Calculations on EuB6 in Pm-3m with revPBE+D3 yield an average volume per atom of 10.0 A^3/atom. Experimentally, it has a volume of 10.51 Å³/atom (diffraction).
Calculations on InPS4 in I-4 with RPBE yield an enthalpy of formation of -0.34 eV atom⁻¹.
With r2SCAN0, we obtain for orthorhombic perovskite lanthanum scandium oxide an enthalpy of formation of -3.92 eV atom⁻¹.
With HSEsol, we obtain for ferroelectric lithium metaniobate in R3c a calculated smallest direct band-gap energy E_g,dir of 5.13 eV. Experiment gives it a smallest direct gap of 3.9 eV (single crystal, 298 K, direct transition).
Calculations on weissbergite (TlSbS2) in P-1 (on the r2SCAN+rVV10 structure) with r2SCAN+rVV10 with independent particles and r2SCAN+rVV10's gap yield an electronic contribution to the dielectric constant of 10.1. Measurements on it find an electronic permittivity of 10.732 (300 K, refractive index dispersion).
Calculations on LaIr3 in R-3m with r2SCAN meta-GGA yield a cohesive energy of 6.91 eV atom⁻¹.
With r2SCAN+rVV10 with independent particles and HSE06's gap, where absorption reaches 1 per μm, we obtain for bismuthyl iodate in Pca21 (lattice parameters and atomic positions from r2SCAN+rVV10) (remark: by direct transitions alone, 0.32 eV above the indirect gap) a calculated optical band gap of 3.86 eV. Experimentally, it has an optical gap of 3.27 eV (indirect, hydrothermal photocatalyst powder, UV-vis diffuse reflectance Tauc).
With PBE+D3, we obtain for B1 barium monosulfide an enthalpy of formation of -2.21 eV atom⁻¹. Experimentally, BaS (Fm-3m) has a formation enthalpy of -443.5 kJ/mol (NaCl type, 298 K).
With r2SCANh, we obtain for zinc-blende gallium(III) antimonide in F-43m (lattice parameters and atomic positions from r2SCAN+rVV10) a calculated band gap of 0.95 eV. Experimentally, it has a band gap of 0.7 eV (sphalerite).
Calculations on tungsten tetrachloride oxide in I4 with r2SCANh yield a calculated smallest direct band-gap energy E_g,dir of 3.02 eV.
Calculations on 1T-zirconium disulphide with rev-vdW-DF2 yield an enthalpy of formation of -1.64 eV atom⁻¹. In the lab, it shows a formation enthalpy of -577.4 kJ/mol (hexagonal, 298 K).
Calculations on zinc-blende ZnTe with DFT (PBEsol) yield a P-wave velocity of 3.79 km s⁻¹, a transverse sound velocity v_t of 2.05 km s⁻¹ and a Debye temperature θ_D of 222 K. When it is measured, the longitudinal speed of sound is 3.8 km/s (298 K) and the Debye temperature is 223.2 K (0 K value from elastic constants).
With DFT (PBE), we obtain for Gd3Ga5O12 in Ia-3d a cell parameter a of 12.517 Å. Experimentally, it has a = 12.384 Å (garnet, single crystal).
With revPBE+D3, we obtain for tetragonal barium tungsten oxide an average volume per atom of 17.1 A^3/atom.
With HSE06+D3, we obtain for Ru2TiGe in Fm-3m a calculated smallest direct band-gap energy E_g,dir of 0.97 eV.
Calculations on cubic ruthenium diselenide (r²SCAN-relaxed geometry) with CAM-B3LYP yield a calculated smallest direct band-gap energy E_g,dir of 4.06 eV.
With r2SCANh, we obtain for rhombohedral CsGeCl3 in R3m (on the r2SCAN+rVV10 structure) a calculated smallest direct band-gap energy E_g,dir of 2.51 eV.
Calculations on rock-salt strontium monoselenide in Fm-3m with RPBE (remark: without LO-TO splitting) yield a highest-frequency Γ mode without LO–TO splitting of 117 cm^-1. When it is measured, the zone-centre TO phonon is 141 cm⁻¹.
With r2SCAN-L, we obtain for MnP-type platinum monogermanide an average volume per atom of 16.8 A^3/atom. When it is measured, the volume is 16.08 Å³/atom (diffraction).
Calculations on Ti5Si3 in P63/mcm with optB88-vdW yield an elastic constant C33 of 263 GPa, an elastic constant C44 of 87.5 GPa and an elastic constant C66 of 80.9 GPa. Experiment gives it a C33 of 268 GPa (hexagonal Ti5Si3, 298 K), a C44 of 93 GPa (hexagonal Ti5Si3, 298 K) and a C66 of 89.3 GPa (single crystal, rectangular parallelepiped resonance).
With revPBE+D3, we obtain for α-VIr in Cmmm a spin moment of vanadium of 0.00 Bohr magnetons.
Calculations on dioptase (CuSiO3·H2O) with r2SCAN+U yield an elastic constant C33 of 177 GPa, an elastic constant C44 of 44.0 GPa and an elastic constant C66 of 42.8 GPa.
Calculations on Heusler Ni2TiGa in Fm-3m with OFR2 yield a magnetic moment per atom of 0.00 μB/atom.
Calculations on δ-titanium(II) hydride with HSE06+D3 yield an enthalpy of formation of -0.59 eV atom⁻¹. In experiments on it, the formation enthalpy is -144 kJ/mol, or -0.497 eV/atom (cubic, 298 K).
With B3LYP, we obtain for green phase BaTm2CuO5 an electronic contribution to the dielectric constant of 4.19.
With DFT (PBEsol), we obtain for KH3Se2O6 in Pbcn a calculated band gap of 4.58 eV. Measurements on it find an optical gap of 4.9 eV (single crystal, 298 K, approximate value, optical absorption edge).
With HSE06 hybrid DFT, we obtain for gadolinium(III) nitride in Fm-3m a cell parameter a of 4.977 Å. Measurements on GdN (Fm-3m) find a = 4.999 Å.
Calculations on Cs3Sb2Br9 in P-3m1 with DFT (PBEsol) yield an average volume per atom of 36.8 A^3/atom. In the lab, it shows a volume of 37.80 Å³/atom (diffraction).
With HSEsol, we obtain for LBO (LBO) an average volume per atom of 8.7 A^3/atom. When it is measured, the volume is 9.06 Å³/atom (298 K, diffraction).
Calculations on geikielite (magnesium titanium trioxide) with HSE06+D3 yield an electronic contribution to the dielectric constant of 4.11.
Calculations on corundum-type dititanium trioxide in R-3c with vdW-DF2 yield a spin moment of titanium of 0.00 Bohr magnetons.
Calculations on tetragonal bismuth(III) oxychloride in P4/nmm with optB86b-vdW yield an enthalpy of formation of -1.46 eV atom⁻¹. In experiments on BiOCl (P4/nmm), the formation enthalpy is -366.9 kJ/mol (298.15 K).